DFT results

DFT (PBE) gives AuInSeTe in P3m1, #156 (2 GPa) a volume of 30 Å³/atom.

GW (G0W0 from PBE) gives cubic perovskite barium zirconate ((001)-plane biaxial strain: +1.5%) a calculated band gap of 4.4 eV. Experimentally, unstrained BaZrO3 (Pm-3m) has a band gap of 5.1 eV (powder, UV-vis diffuse reflectance).

DFT (PBEsol) gives Pt2Mo-type MoNi2 in Immm a density of states within about 0.2 eV of the Fermi level of 0.712 states/eV per atom and a mean Fermi velocity of 3.825 10⁵ m/s.

DFT (PBE) predicts that HfCoIr2Si4 in Pm, #6 (+3% biaxial strain parallel to (001), zero out-of-plane strain) has a density of states within about 0.2 eV of the Fermi level of 0.347 states/eV per atom.

SevenNet-l3i5 (machine-learned potential) predicts that InSbSeTe2 in Imm2, #44 ((001)-plane biaxial strain: -1.2%) has an energy relative to the unstrained cell of 1.596 meV/atom and a mean in-plane stress, positive in tension of -0.714 GPa.

DFT-LDA gives Mg4Zn3O7 in Cm, #8 (under uniaxial strain of +3% in the [001] direction) (remark: doubtful) a hole mass (harmonic mean over directions) of 1.095 m_e.

PET-OMAD-S (machine-learned potential) gives In3Ga3N4As2 in P3m1, #156 (remark: without LO-TO splitting) a highest zone-center phonon frequency of 584 cm-1.

MACE-MPA-0 (machine-learned potential) gives zinc metastannate in Cm, #8 a formation energy of -1.5 eV/atom.

DFT (PBE) predicts that Fe4O3S3 in R32, #155 (5 GPa) (remark: not the ground state) has a net magnetic moment of 0.4 μB/atom.

DFT-LDA gives an ultrathin sheet of hafnium ditelluride a density of states within about 0.2 eV of the Fermi level of 0.309 states/eV per atom.

r2SCAN meta-GGA predicts that BaPd2P2 in P4/mmm, #123 has a density of states within about 0.2 eV of the Fermi level of 0.257 states/eV per atom.

r2SCAN meta-GGA gives HfTiIr2Si4 in Pm, #6 a lattice constant a of 4.680 Å, a lattice constant b of 3.879 Å, a lattice constant c of 6.483 Å, a density of 10.20 g/cm³, a mean distance to the nearest neighbour of 2.415 Å and a β of the conventional cell of 90.78 °.

DFT (PBEsol) gives Nb7Co6 in R-3m, #166 a density of states within about 0.4 eV of the Fermi level of 1.065 states/eV per atom.

DFT (PBE) predicts that NaLaAg2Zn2 in Cm, #8 has a volume of 23 Å³/atom.

DFT (PBEsol) predicts that an ultrathin sheet of BiInBr6 (ε_biax = +4.8% in plane) (remark: without LO-TO splitting) has a highest zone-center phonon frequency of 190 cm-1.

DFT (PBEsol) gives beta-silicon nitride (7.5 GPa) a lowest optical phonon at the zone centre (negative if imaginary) of 167.9 cm⁻¹ and a mean electronic relative permittivity of 4.273. Measurements on Si3N4 (P63/m) at ambient pressure find an electronic permittivity of 4.

r2SCAN meta-GGA predicts that Lu3ZrTe4 in Pm-3m, #221 has a density of states within about 0.2 eV of the Fermi level of 0.782 states/eV per atom.

HSE06 hybrid DFT predicts that Ba2HfPbO6 in P4/mmm, #123 (+2.4% strain along the [001] axis, no transverse cell relaxation) has a calculated band gap of 1.2 eV.

DFT (PBEsol) gives NaLaSn2O6 in Amm2, #38 a mean electron effective mass of 0.22 m_e.

PBE+D3(BJ) gives HfZrSi2O8 in Amm2 (at 6 GPa) a volume of 10 Å³/atom.

DFT (PBE) gives ordered NiGe0.5Si0.5 in Pmm2, #25 (under uniaxial strain of -1% in the [100] direction) a calculated band gap of 0.0 eV.

DFT (PBEsol) gives ordered Hf0.5Zr0.5O2 in P-4m2, #115 (under uniaxial strain of +1% in the [001] direction) a volume of 11 Å³/atom.

DFT (PBE) predicts that Ba2ZrTiO6 in P4/mmm (-1.5% biaxial strain in the (001) plane) has an energy relative to the unstrained cell of 7.017 meV/atom and a mean in-plane stress, positive in tension of -5.284 GPa.

DFT (PBE) predicts that HfZrTiO6 in P3m1, #156 has a hole mass (harmonic mean over directions) of 0.709 m_e.